First-principles data

A two-dimensional crystal of AlBSb2 was studied in DFT-PBEsol, where its electron affinity equals 4.2 eV.
Within PBE+D3(BJ), SnMoS4 [P21/m] is found to have a theoretical E_gap of 0.0 eV.
Within DFT-PBE, AlAsIn2P2 [I-4m2, #119] is found to have a bulk modulus of 62 GPa.
Ce2SnO6 [P-3m1] was studied in BLYP+U (remark: doubtful), where its directionally averaged hole effective mass (harmonic mean) equals 2.167 m_e.
CsCuCl2 [Cmcm] was studied in DFT-PBE, where its density ρ equals 3.892 g/cc, its average nearest-neighbor distance ⟨dNN⟩ equals 2.593 Å, its lattice parameter a equals 4.146 Å, its cell length b equals 18.33 Å, its unit-cell parameter c equals 6.002 Å and its avg. NN distance at the Cu site (5 neighbors) equals 2.644 Å.
In experiments on unstrained AlSb (F-43m), the hole mass is 0.4 m_e (mean value). wurtzite aluminium antimonide (+1.5% equibiaxial strain in (0001)) was studied in PBE+D3, where its directionally averaged hole effective mass (harmonic mean) equals 0.196 m_e.
Within DFT-PBEsol, CNbTa [P3m1, #156] is found to have a Fermi-level density of states of 0.255 states/eV per atom.
MoNbS8W2 [Pmm2, #25] (-2% equibiaxial strain in (010)) was studied in r²SCAN+rVV10 (remark: doubtful), where its mean density of states in a window of roughly ±0.4 eV centred on EF equals 0.224 states/eV per atom.
Within DFT-PBEsol, AlIn2PSb2 [C2/m, #12] is found to have a mean density of states in a window of roughly ±0.4 eV centred on EF of 0.318 states/eV per atom.
Within GW (G0W0@PBE), LaYAl2O6 [Imm2] (+1.5% biaxial strain in the (001) plane) is found to have a theoretical E_gap of 6.1 eV.
Experimentally, SrMoO4 (I41/a) has a volume of 14.55 Å³/atom (diffraction). scheelite-type strontium molybdate(VI) was studied in PET-MAD-S 1.6 (machine-learned potential), where its cell volume per atom equals 15 Å³/atom.
Within PBE+D3(BJ), Ga3InSe2Te2 [P3m1, #156] (ε_biax = -2.4% in the (0001) plane, all other strains zero) is found to have a lowest optical phonon frequency at Γ (imaginary shown as negative) of 20.43 cm-1.
AgAuGa2 [Fm-3m, #225] was studied in DFT-PBE, where its mean density of states in a window of roughly ±0.2 eV centred on EF equals 0.354 states/eV per atom and its average electron speed at the Fermi level equals 11.68 10⁵ m/s.
Within DFT-PBE, Fe3Mn2Ni3Pt4 [Amm2, #38] (uniaxial [001] strain of +3%, laterally clamped) is found to have an average nearest-neighbor distance ⟨dNN⟩ of 2.640 Å, a shortest Pt nearest-neighbour distance of 2.644 Å and a longest Pt bond length in the first coordination shell of 2.773 Å.
Within DFT-r2SCAN, Cu3Ni [I4/mmm, #139] is found to have a mean density of states in a window of roughly ±0.2 eV centred on EF of 0.421 states/eV per atom and an average electron speed at the Fermi level of 5.941 10⁵ m/s.
V6AuSi [Pm-3] was studied in DFT-r2SCAN, where its net spin moment equals 0.4 μ_B/atom.
GaN2Sc [R-3m, #166] was studied in GW (G0W0@PBE), where its theoretical minimum direct band gap equals 3.724 eV.
As measured, unstrained NaNO3 (R-3c) has a static permittivity of 6.85 (at 166 kHz). calcite-type nitrate of soda (ε_biax = +1.5% in the (0001) plane, all other strains zero) was studied in DFT-PBEsol, where its εs equals 6.
Within rVV10, Bi2GeSb2Se7 [P3m1, #156] (-0.5% equibiaxial strain in (0001)) is found to have a relative change in the (0001) interplanar spacing of 0.499 %.
MgCu3O4 [P3m1] was studied in DFT-PBEsol, where its mean density of states in a window of roughly ±0.2 eV centred on EF equals 0.936 states/eV per atom, its spin polarisation in the vicinity of the Fermi level equals -3.43 % and its max. atomic spin moment ms equals 0.064 μB.
Ta3NbO10 [Pm] (-1% uniaxial strain along [010]) was studied in MACE-MPA-0 (machine-learned potential), where its cell volume per atom equals 14 Å³/atom.
Within DFT-PBEsol, CoGaMnNb [F-43m, #216] is found to have a VRH Poisson's ratio of 0.297, a vL (polycrystal) of 6.366 km s⁻¹, a polycrystalline transverse sound velocity of 3.422 km s⁻¹ and a Debye temperature (elastic) of 488.1 K.
Within DFT-PBE, Ag6LuY [R-3m, #166] is found to have a mean density of states in a window of roughly ±0.2 eV centred on EF of 0.557 states/eV per atom.
Within DFT-PBEsol, FRb2Te2Y [Cmmm, #65] is found to have a theoretical minimum direct band gap of 1.259 eV.
Experimentally, Ta2O5 (phase not stated) has a band gap of 3.9 eV. tantalum(V) oxide (Ta2O5) [Cmmm, #65] was studied in HSEsol, where its theoretical E_gap equals 3.5 eV.
Within r²SCAN+D3(BJ), Se5Te [C2] (+3% biaxial strain in the (010) plane) is found to have a theoretical E_gap of 0.3 eV.
Ge2Sc2Te5 [P-3m1, #164] was studied in PBE+D2, where its formation energy per atom equals -0.7 eV atom⁻¹.
Within DFT-r2SCAN, 4H-elemental silver is found to have a mean density of states in a window of roughly ±0.2 eV centred on EF of 0.260 states/eV per atom and an average electron speed at the Fermi level of 14.28 10⁵ m/s.
Within DFT-PBEsol, BST 50/50 (BaSrTi2O6) [P4mm, #99] (ε_biax = +3% in the (001) plane, all other strains zero) (remark: without LO-TO splitting) is found to have a highest Γ-point phonon frequency of 750 cm-1.
In2N7Sc5 [I4/mmm, #139] was studied in DFT-r2SCAN, where its theoretical minimum direct band gap equals 0.653 eV.
STeZn2 [R3m, #160] (-1.6% equibiaxial strain in (0001)) was studied in DFT-PBEsol, where its relative change in the (0001) interplanar spacing equals 1.006 %.
GeSi3Ti2 [C222, #21] was studied in DFT-PBEsol (remark: doubtful: the average over energy may be far from the value at the Fermi level itself, and can even change the other way), where its mean density of states in a window of roughly ±0.4 eV centred on EF equals 0.356 states/eV per atom.